Computed values

Within DFT-LDA, BAlPSb (P3m1) is found to have a formation energy from the elements of -0.09 eV/atom.
Within GGA-PBE, anatase-type SnO2 (-2% uniaxial strain along [110]) is found to have an average volume per atom of 14.6 Å^3/atom. Experimentally, unstrained SnO2 (P42/mnm) has a volume of 11.91 Å³/atom (diffraction).
Within GGA-PBEsol, ordered PbGe0.5Sn0.5 (R3m) is found to have a formation energy from the elements of 0.23 eV/atom.
Within WC, a 2D sheet of In2GaSe3 (+1% uniaxial strain along a shortest lattice vector, other dimensions held) is found to have an electron effective mass m* of 0.17 m0.
Within MACE-MPA-0 (machine-learned potential), Pb4SnTe5 (C2/m) (-0.5% biaxial strain in the (100) plane) is found to have a strain energy E_s of 0.326 meV/atom and an average of the two in-plane principal stresses (tension taken as positive) of -0.301 GPa.
TiO2 (P6_422) (-3% biaxial strain in the (0001) plane) was studied in Buckingham (force field), where its average volume per atom equals 21.0 Å^3/atom. In experiments on unstrained TiO2 (P42/mnm), the volume is 10.40 Å³/atom (diffraction).
Hf3N2O3 (Cmcm) was studied in GGA-PBEsol, where its theoretical lowest direct band-gap energy E_dir equals 3.407 eV.
A sheet of Bi2SSeTe (-1.5% biaxial strain in its plane) was studied in r²SCAN (remark: doubtful), where its E_vac − E_CBM equals 4.43 eV.